Q: What does r2SCAN give for CrO (chromium oxide) (space group P4₂/mmc) (-1.6% biaxial strain in the (001) plane)?
A: The volume per atom is 11.4 A^3/atom.

Q: What does PBE+D3(BJ) give for sperrylite (PtAs₂)?
A: The volume per atom is 17.9 A^3/atom.
When it is measured, the volume is 17.70 Å³/atom (diffraction).

Q: What does r2SCAN give for NaNbWO₆ (sodium niobium tungsten oxide) (space group Imma)?
A: The volume per atom is 15.4 A^3/atom.

Q: What does PET-OMat-S (machine-learned potential) give for Co3Pd3In2Bi2 (space group Pmm2)?
A: The volume per atom is 18.7 A^3/atom.